Calculated properties

OsO2F3 (space group P21/c); r²SCAN+rVV10; volume: 12.9 Å³ per atom; vs observed: volume = 13.59 Å³/atom (133 K, diffraction)